Calculated properties

NbO32Si7Zr8 [I-4]
functional: DFT (r2SCAN)
mean atomic volume: 10.1 Å3/atom

Ga5IrU [P4/mmm]
functional: DFT (r2SCAN)
site magnetic moment (max.): 2.21 μB
saturation magnetisation μ_0M_s: 0.00 T
absolute DOS spin polarization at E_F: 0.00 %
energy of the lowest non-ferromagnetic order relative to the ferromagnetic state: -117 meV per magnetic atom

CaGe4O9 [C2]
functional: DFT (r2SCAN)
bulk modulus B_0: 127 GPa

Mn2GaTaO6 [R3]
functional: r²SCAN+U
calculated minimum direct band gap: 3.17 eV

TiZn4 [R-3m]
functional: r²SCAN+rVV10
modulus of rigidity (G): 47 GPa
Young's modulus E: 124 GPa

F7GaLi4 [P-1]
functional: r²SCAN+rVV10
self-trapping energy E_ST of a hole: 2.248 eV
depth of the in-gap state of the self-trapped hole: 4.84 eV

CoO2 [I4/m]
functional: DFT (r2SCAN)
volumetric mass density: 4.86 g/cc
decomposition energy (negative if stable): 32 meV per atom
cohesive energy: 4.56 eV atom⁻¹

Au3YZn2 [P6_3/mmc]
functional: DFT (r2SCAN)
calculated bandgap energy: 0.00 eV

C3NbTi5 [C2/m]
functional: DFT (r2SCAN)
modulus of rigidity (G): 119 GPa
Young's modulus E: 299 GPa

Ag7Cd4Ge4InS16 [P1]
functional: DFT (r2SCAN)
mean atomic volume: 23.3 Å3/atom

BaC2MgO6 [R-3c]
functional: r²SCAN+rVV10
calculated bandgap energy: 4.88 eV

rock salt OSr, Lu on the Sr site
functional: a hydrogen-like model (on r²SCAN's band mass)
remark: a hydrogen-like estimate
HSE06 donor charge transition level below the conduction band minimum: 0.02 eV
deepest defect transition level measured from the nearer of the VBM and CBM (HSE06): 0.02 eV

GePdTi6 [Pm-3]
functional: DFT (r2SCAN)
mean atomic volume: 16.0 Å3/atom

NdThCo4 [R3m]
functional: DFT (r2SCAN)
formation energy from the elements: 0.01 eV atom⁻¹

GaHoO3 (120) [Pnma]
functional: DFT (r2SCAN)
surface energy σ: 1.60 J m-2

Al24B7N32W [P1]
functional: DFT (r2SCAN)
formation energy from the elements: -1.29 eV atom⁻¹

Cd4Se3S [Pmn21]
functional: DFT (r2SCAN)
magnetic moment: 0.00 μ_B/atom

Ga14O33Sr12 (110) [I-4]
functional: DFT (r2SCAN)
remark: perhaps lowered by a distortion
surface energy σ: 0.91 J m-2

BaAlH5 [Pna21], (010) surface
functional: G₀W₀@r²SCAN, with the vacuum from r²SCAN
G0W0 electron affinity: 1.30 eV
ionisation potential of the most stable crystal face from one-shot GW: 6.02 eV

BaNaNdO6W [F-43m]
functional: hybrid DFT (HSE06)
remark: 4f levels left out
calculated bandgap energy: 3.86 eV

IrMoTa2 (110) [Fm-3m]
functional: DFT (r2SCAN)
surface energy σ: 2.61 J m-2

CuLaSe2 (011) [P2_1/c]
functional: DFT (r2SCAN)
surface energy σ: 0.46 J m-2

ordered Mg0.5Cd0.5Po (11-20) [R3m]
functional: DFT (r2SCAN)
surface energy σ: 0.25 J m-2

MgO4Te [P2_1/c], element: O
functional: DFT (r2SCAN)
average screening-induced shift of the oxygen 1s level: 1.90 eV

Ca2O6RuTi [P2_1/c]
functional: DFT (r2SCAN)
mean atomic volume: 11.2 Å3/atom

ordered W0.125Mo0.875F6 (100) [Im-3m]
functional: r²SCAN+rVV10
surface energy σ: 0.03 J m-2

cubic O3SrV
functional: DFT (r2SCAN)
mean atomic volume: 11.3 Å3/atom
experiment: volume 11.32 Å³/atom (diffraction)

Fe2Hf3Si3 (010) [Cmcm], without spin polarization
functional: DFT (LDA)
vacuum work function: 3.97 eV

O13V6 (001) [C2/m]
functional: r²SCAN+U+rVV10
vacuum work function: 5.52 eV

GaAlSb2 [R3m]
functional: DFT (r2SCAN)
bulk modulus B_0: 54 GPa

As2BaOTi2 [P4/mmm]
functional: DFT (LDA)
formation energy from the elements: -1.77 eV atom⁻¹

CaHfO7Si2 [C2]
functional: DFT (r2SCAN)
formation energy from the elements: -3.37 eV atom⁻¹